L12 TaRh₃ in No. 221 (uniaxial strain ∥ [110]: -1.2%) was studied in PET-OMAD-S (machine-learned potential) (remark: without LO-TO splitting), where its highest phonon wavenumber at q = 0 (without LO–TO splitting) equals 236 cm-1.
epsilon-Ag3Sn in Pmmn (-0.75% uniaxial strain along [010]) was studied in PET-MAD-S 1.6 (machine-learned potential) (remark: without LO-TO splitting), where its highest phonon wavenumber at q = 0 (without LO–TO splitting) equals 150 cm-1.
Within PET-OMat-S (machine-learned potential), In₅As₂Sb₃ in No. 44 (-4.5% equibiaxial strain in (001), other strain components zero) (remark: without LO-TO splitting) is found to have a highest phonon wavenumber at q = 0 (without LO–TO splitting) of 225 cm-1.
Within PBEsol, CsKPdC₂ in No. 156 (cell parameters taken from RbKPdC₂) (remark: without LO-TO splitting) is found to have a highest phonon wavenumber at q = 0 (without LO–TO splitting) of 1846 cm-1.
Al7P5Sb2 in R3m was studied in r2SCAN (remark: without LO-TO splitting), where its highest phonon wavenumber at q = 0 (without LO–TO splitting) equals 472 cm-1.
Within PET-OMAD-S (machine-learned potential), ScAu₂Ga in No. 225 (remark: without LO-TO splitting) is found to have a highest phonon wavenumber at q = 0 (without LO–TO splitting) of 199 cm-1.
Ca₂Zn₂GeSn in No. 187 was studied in PET-OMat-S (machine-learned potential) (remark: without LO-TO splitting), where its highest phonon wavenumber at q = 0 (without LO–TO splitting) equals 219 cm-1.
Within PBEsol, InPS2Se2 in C2 (remark: without LO-TO splitting) is found to have a highest phonon wavenumber at q = 0 (without LO–TO splitting) of 532 cm-1.
In₃P₂Sb in No. 8 was studied in PET-OMAD-S (machine-learned potential) (remark: without LO-TO splitting), where its highest phonon wavenumber at q = 0 (without LO–TO splitting) equals 311 cm-1. Experimentally, In3P2Sb (alloy, F-43m) has a highest zone-centre phonon of 295 cm⁻¹ (film, room-temperature Raman scattering).
Within PBEsol, Y4Ga2N in I4/mmm (remark: without LO-TO splitting) is found to have a highest phonon wavenumber at q = 0 (without LO–TO splitting) of 473 cm-1.
Within r2SCAN+D3(BJ), PtSeTe in C2/m (+2.25% shear strain between [010] and [001]) (remark: without LO-TO splitting) is found to have a highest phonon wavenumber at q = 0 (without LO–TO splitting) of 214 cm-1.
Within PBEsol, Fe₂InGe in No. 225 (remark: not the ground state; without LO-TO splitting) is found to have a highest phonon wavenumber at q = 0 (without LO–TO splitting) of 224 cm-1.
Within r2SCAN, CaSnF₆ in No. 149 (remark: without LO-TO splitting) is found to have a highest phonon wavenumber at q = 0 (without LO–TO splitting) of 595 cm-1.
Within PET-OMAD-S (machine-learned potential), Ga₃AlN₂As₂ in No. 35 (remark: without LO-TO splitting) is found to have a highest phonon wavenumber at q = 0 (without LO–TO splitting) of 527 cm-1.
CdZn₃Te₄ in No. 160 (uniaxial strain ∥ [112̄0]: +1.5%) was studied in PBEsol (remark: without LO-TO splitting), where its highest phonon wavenumber at q = 0 (without LO–TO splitting) equals 192 cm-1.
Within SevenNet-l3i5 (machine-learned potential), MgHfAg₄ in No. 65 (pressurized to 3 GPa) (remark: without LO-TO splitting) is found to have a highest phonon wavenumber at q = 0 (without LO–TO splitting) of 230 cm-1.
ScAlF6 in Fm-3m was studied in PBEsol (remark: without LO-TO splitting), where its highest phonon wavenumber at q = 0 (without LO–TO splitting) equals 670 cm-1.
Within r2SCAN+D3(BJ)-ATM, ScAsO₃ in No. 160 (remark: without LO-TO splitting) is found to have a highest phonon wavenumber at q = 0 (without LO–TO splitting) of 755 cm-1.
Within r2SCAN, Cd₃Zn₂Te₅ in No. 160 (remark: without LO-TO splitting) is found to have a highest phonon wavenumber at q = 0 (without LO–TO splitting) of 185 cm-1.
Within PBEsol, zinc tantalate in No. 136 (uniaxial strain ∥ [001]: +3%) (remark: without LO-TO splitting) is found to have a highest phonon wavenumber at q = 0 (without LO–TO splitting) of 874 cm-1.
VRu₂Si in No. 225 (pressurized to 2.5 GPa) was studied in SevenNet-0 (machine-learned potential) (remark: not the ground state; without LO-TO splitting), where its highest phonon wavenumber at q = 0 (without LO–TO splitting) equals 247 cm-1.
magnesium germanium nitride in No. 160 (uniaxial [0001] strain of +1%, laterally clamped) was studied in PET-MAD-S 1.6 (machine-learned potential) (remark: without LO-TO splitting), where its highest phonon wavenumber at q = 0 (without LO–TO splitting) equals 841 cm-1.
Rb2CuAuC4 in Pmmm was studied in Hartree-Fock+SOC (remark: without LO-TO splitting), where its highest phonon wavenumber at q = 0 (without LO–TO splitting) equals 2246 cm-1.
LaPdGe2Si in I4mm (+1% biaxial strain in the (100) plane) was studied in HSE06 (remark: without LO-TO splitting), where its highest phonon wavenumber at q = 0 (without LO–TO splitting) equals 329 cm-1.
Pb₄Se₃S in No. 8 was studied in PBEsol (remark: without LO-TO splitting), where its highest phonon wavenumber at q = 0 (without LO–TO splitting) equals 254 cm-1.
Within r2SCAN, paratellurite (tellurium dioxide) (uniaxial strain ∥ [100]: +1.2%) (remark: without LO-TO splitting) is found to have a highest phonon wavenumber at q = 0 (without LO–TO splitting) of 779 cm-1. When TeO2 (P41212) is measured, the highest zone-centre phonon is 786 cm⁻¹ (at 85 K, by Raman scattering, on a single crystal).
Within HSE06, KZn2BO3Cl2 in R32 (+1.5% biaxial strain in the (0001) plane) (remark: without LO-TO splitting) is found to have a highest phonon wavenumber at q = 0 (without LO–TO splitting) of 1258 cm-1.
Within SevenNet-0+D3(BJ) (machine-learned potential), LaSeCl in No. 216 (remark: without LO-TO splitting) is found to have a highest phonon wavenumber at q = 0 (without LO–TO splitting) of 164 cm-1.
K2AuBr2Cl2 in Cmmm (-1.5% biaxial strain in the (001) plane) was studied in PBEsol (remark: without LO-TO splitting), where its highest phonon wavenumber at q = 0 (without LO–TO splitting) equals 272 cm-1.
Within r2SCAN, vanadium diarsenide in No. 181 (remark: without LO-TO splitting) is found to have a highest phonon wavenumber at q = 0 (without LO–TO splitting) of 207 cm-1.
InGa₂SbAs₂ in No. 44 was studied in PBEsol (remark: without LO-TO splitting), where its highest phonon wavenumber at q = 0 (without LO–TO splitting) equals 240 cm-1.
Tl₃In₂Cl₂Br₃ in No. 8 was studied in HSE06 (remark: without LO-TO splitting), where its highest phonon wavenumber at q = 0 (without LO–TO splitting) equals 116 cm-1.